Simulation summary

DFT-r2SCAN predicts that Mn4VZn10 (C2/m) has a volume of 14.3 Å³/atom.

DFT-r2SCAN gives Fe2IrPd (P4/mmm) an interband ε2 (3 eV) of 20 and an interband ε2 (5 eV) of 6.6.

Measurements on LiCuVO4 (Imma) find a volume of 10.26 Å³/atom (diffraction). r2SCAN+U gives LiCuVO4 (Imma) a volume of 10.2 Å³/atom.

DFT-HSE06 gives Br6Cs2KV (Fm-3m) a calculated band gap of 2.82 eV.

r2SCAN+U shifted to the HSE06 gap gives CoCs2Cu3F10 (P-1) a refractive index at long wavelengths of 1.54, an electronic permittivity of 2.36, a refractive index at 589 nm of 1.55, a birefringence at long wavelengths of 0.058, a birefringence at 589 nm of 0.071 and a Abbe number of 43.

DFT-r2SCAN gives Sr3Co4Sn4 (I-43m) a states at the Fermi level per eV per atom of its element (Sr 4d) of 0.26, a states at the Fermi level per eV per atom of its element (Co 3d) of 0.69, a states at the Fermi level per eV per atom of its element (Sn 5s) of 0.018 and a states at the Fermi level per eV per atom of its element (Sn 5p) of 0.30.

r2SCAN+U predicts that trititanium pentaoxide (P1) has a mean electron mass of 4.30 m_e.

DFT-r2SCAN predicts that Ir2PdSc3Sn3 (P-62m) has a states at Fermi level with spin-orbit coupling of 0.19 per eV per atom.

DFT-r2SCAN predicts that HfZr3Pd4 (Pm) has a mean Bader basin volume (Hf) of 14.7 Å³, a mean Bader basin volume (Zr) of 14.7 Å³ and a mean Bader basin volume (Pd) of 23.0 Å³.

r2SCAN+rVV10 gives CsRbSiTe3 (C2/m) a distance to the next valence band of 0.07 eV.

r2SCAN shifted to the HSE06 gap predicts that Al4AmO12Pr3 (C2) (remark: 4f levels left out) has an onset of direct absorption at 1 per μm of 3.18 eV, a calculated onset above band gap of 0.28 eV, an onset of direct absorption at 10 per μm of 3.22 eV, a direct absorption at 589 nm of 0.00 per μm and an efficiency of an ideal solar cell 0.5 μm thick by direct absorption of 2.3 %.

DFT-r2SCAN gives Mn2SiW (P4/mmm) a states at Fermi level with spin-orbit coupling of 0.25 per eV per atom and a cohesive energy with spin-orbit coupling of 4.71 eV/atom.